Calculated properties

Compound & Space group & Case & Theory & Calculated lowest direct bandgap [eV] & Strain energy [meV atom⁻¹] & Mean in-plane stress σ_∥ (positive = tensile) [GPa] & observed \\
\hline
orthorhombic Ag2CdS4Si & #31 & -0.8% biaxial strain in the (010) plane & HSE06 & 2.230 & 0.720 & -0.631 & unstrained Ag2CdS4Si (Pmn21): band gap 2.56 eV (powder, diffuse reflectance) \\